Computed values

With hybrid DFT (HSE06), we obtain for intermetallic HfNbMo$_2$ (space group #123) a volume of 17.2 Å³ per atom. Calculations on SiSSe (space group C2/m) (-3% biaxial strain in the (001) plane) with HSE06+D3 yield a volume of 26.6 Å³ per atom. With DFT (PBEsol), we obtain for PtO$_2$F (space group #20) (remark: doubtful: two programs disagree under PBEsol) a volume of 13.6 Å³ per atom. With DFT (LDA), we obtain for the aluminum gallium selenide AlGaSe$_5$ (space group #82) (at p = 1.5 GPa) a volume of 22.4 Å³ per atom. With DFT (r2SCAN), we obtain for the copper zirconium nitride CuZr$_2$N (space group #160) a volume of 15.5 Å³ per atom. Calculations on La$_6$As$_3$P (space group #8) (uniaxially strained by +1% along [100]) with HISS yield a volume of 33.7 Å³ per atom. With PET-OMAD-S (machine-learned potential), we obtain for CdTe (cadmium telluride) (at p = 1 GPa) a volume of 33.5 Å³ per atom. When CdTe (F-43m) at ambient pressure is measured, the volume is 34.01 Å³/atom (diffraction). Calculations on Cs$_2$Sn$_2$Br$_2$Cl$_3$I (space group #38) with SevenNet-l3i5 (machine-learned potential) yield a volume of 40.0 Å³ per atom.